When intermetallic Nb₂Co₃Ni₃ (C222) is calculated with PBEsol, the volume is 11.8 Å^3/atom.
We ran PBEsol on B₃GaSb₄ (P3m1) (remark: without LO-TO splitting) and found that its highest optical phonon frequency at Γ is 584 cm^-1.
We ran r2SCAN on ordered NbW₀.₅Mo₄.₅ (Immm) and found that its ΔEf is -0.06 eV atom⁻¹.
We ran r2SCAN+rVV10 on wolframite-type WMgO₄ and found that its volume is 10.8 Å^3/atom. Experimentally, it has a volume of 10.98 Å³/atom (diffraction).